Task: estimate the r²SCAN result for BaPbS2 (space group P21/c).
Answer: volume 31 Å³/atom

Task: estimate the GFN1-xTB (tight binding) result for ordered In₀.₇₅Ga₀.₂₅N (space group Pm, No. 6).
Answer: volume 16 Å³/atom

Task: estimate the PET-OMat-S (machine-learned potential) result for ordered Mo₀.₅W₀.₅Si₂ (space group Cmmm, No. 65).
Answer: volume 14 Å³/atom

Task: estimate the MACE-MPA-0 (machine-learned potential) result for Zr₃NbMoWN₆ (space group Cm, No. 8).
Answer: volume 12 Å³/atom

Q: What does DFT-LDA give for La₂YNbO₇ (space group Ama2, No. 40)?
A: The volume is 14 Å³/atom.

Q: What does GGA-PBE give for zinc-blende indium antimonide?
A: The volume is 37 Å³/atom.
Experimentally, it has a volume of 33.98 Å³/atom (diffraction).

Q: What does MACE-MPA-0+D3(BJ) (machine-learned potential) give for ScInGa₂O₆ (space group R3, No. 146)?
A: The volume is 11 Å³/atom.

Q: What does SevenNet-0 (machine-learned potential) give for Y₄TiNi₃O₁₂ (space group P1̄, No. 2)?
A: The volume is 11 Å³/atom.